Computed values

Within PBEsol, Au3C (R-3m) is found to have an incompressibility of 132 GPa.
Within HSE06, HfTiSe2Te2 (P3m1) (-2% biaxial strain in the (0001) plane) is found to have a D(E) averaged from about 0.2 eV below to about 0.2 eV above EF of 0.220 states/eV per atom.
Within PBEsol, In2AlGaSbAs3 (Cm) is found to have an elastic Debye temperature θD of 264.7 K.
Within TASK, Mg2SSe (R-3m) (+1% (0001) biaxial strain) is found to have a calculated band gap Eg of 4.33 eV.
Within SOGGA, PdIn (Pm-3m) (+2.25% uniaxial strain along [111]) (remark: without LO-TO splitting) is found to have a highest optical phonon frequency at Γ of 157 cm^-1.
Within PBEsol, BaAgAuS2 (Cmme) is found to have a directional harmonic mean hole mass ⟨1/mh*⟩⁻¹ of 0.299 m_e, a Hill shear modulus of 21.10 GPa, an aggregate Young's modulus Y (VRH) of 56.89 GPa, a VRH Poisson's ratio of 0.348 and a longitudinal wave velocity of the polycrystalline aggregate of 3.456 km/s.
ZnTlAlSe3Te (P1) (-0.5% (001) biaxial strain) was studied in HSE06, where its calculated band gap Eg equals 1.38 eV.
TaSn (I4/mmm) (in the unit cell of VSn) was studied in r2SCAN, where its ρλ perpendicular to the c-axis equals 8.836 10⁻¹⁶ Ω m² and its ρλ along the c-axis equals 19.55 10⁻¹⁶ Ω m².
LiIO3 (P63) (pressure: 5 GPa) was studied in PBEsol (remark: without LO-TO splitting), where its highest optical phonon frequency at Γ equals 784 cm^-1. Experimentally, LiIO3 (P63) at ambient pressure has a highest zone-centre phonon of 848 cm⁻¹ (single crystal, E1 polar mode, Raman).
Ir2ZnAl (P4/mmm) was studied in HISS+SOC, where its D(E) averaged from about 0.2 eV below to about 0.2 eV above EF equals 0.173 states/eV per atom.
Within optB88-vdW, K2SrCdCl6 (Fm-3m) (remark: without LO-TO splitting) is found to have a highest optical phonon frequency at Γ of 297 cm^-1.
SrMg2N2 (P-3m1) (-1.5% axial strain in the [1-100] direction) was studied in LDA, where its calculated band gap Eg equals 1.80 eV.
Ba2Al4Si3As (P-4m2) was studied in PBEsol, where its lowest optical-branch frequency at the BZ center (negative for an imaginary mode) equals 57.07 cm^-1, its ab-plane electron-phonon resistivity at 300 K equals 17.73 micro-ohm cm, its phonon-induced electrical resistivity in the c direction at 300 K equals 184.8 micro-ohm cm, its electron-phonon mass enhancement parameter λ equals 0.557 and its mean free path of electrons at 300 K equals 7.522 nm.
Within PBEsol, Ga2AlIn5N8 (P1) is found to have an E_form of -0.30 eV atom⁻¹.
Within HISS, In5N4As (Imm2) is found to have a D(E) averaged from about 0.2 eV below to about 0.2 eV above EF of 0.046 states/eV per atom.
Within PBEsol, orthorhombic PtSi (Pnma) is found to have a D(E) averaged from about 0.4 eV below to about 0.4 eV above EF of 0.239 states/eV per atom.
Within r2SCAN, Na2TlInCl4 (P2/m) (in the unit cell of Na2TlInBr4) (remark: without LO-TO splitting) is found to have a highest optical phonon frequency at Γ of 143 cm^-1.
alpha-cristobalite SiO2 (P41212) (+0.5% (001) biaxial strain) was studied in r2SCAN, where its average volume per atom equals 14.6 Å3/atom. In experiments on unstrained SiO2 (P41212), the volume is 14.11 Å³/atom (10 K, diffraction).
Ru2Co2Ni (P2/m) (-1% biaxial strain in the (001) plane) was studied in r2SCAN, where its net magnetic moment μ equals 0.94 μB per atom.
Ti3O (R-3c) (on the lattice of Zr3O) was studied in PET-MAD-S 1.6 (machine-learned potential) (remark: without LO-TO splitting), where its highest optical phonon frequency at Γ equals 291 cm^-1.
Cd4SnS5 (I4/mmm) was studied in r2SCAN+SOC, where its E_form equals -0.66 eV atom⁻¹.
Within r2SCAN, MgCd3SeTe3 (Pm) is found to have a volumetric mass density of 5.159 g/cm³, an average nearest-neighbor distance of 2.730 Å, a cell length a of 7.853 Å, a unit-cell parameter b of 4.550 Å, a lattice constant c of 7.856 Å and a lattice angle β of the conventional cell of 109.3 deg.
C40 CrSi2 (P6222) ((0001) in-plane biaxial strain of -1.5%, no out-of-plane cell relaxation) was studied in SCAN, where its calculated smallest valence-to-conduction band gap at the same k-point equals 0.901 eV. Measurements on unstrained CrSi2 (P6222) find a smallest direct gap of 0.67 eV (optical absorption).
Within HSE06+D3, CSe2 (Cmce) (pressure: 4.5 GPa) is found to have an average volume per atom of 22.4 Å3/atom.